Calculated properties

Mg2SiO4 (P-3m1, no. 164) by rigid-ion Morse (force field) => volume per atom 10.8 Å³/atom; vs experiment: Mg2SiO4 (Pnma): volume = 10.37 Å³/atom (diffraction)
half-Heusler TiCoSb by PET-OMat-S (machine-learned potential) => formation energy -0.66 eV/atom
PbGe14Si (P3m1, no. 156) by GFN1-xTB (tight binding) => density of states within about 0.4 eV of the Fermi energy 0.119 states/eV per atom
cubic BaTiO3 (Pm-3m) by HISS => theoretical direct gap E_g,dir 4.040 eV; vs experiment: band gap = 3.41 eV (thermal gap from high-temperature equilibrium conductivity (above 600 C), conductivity minimum vs PO2)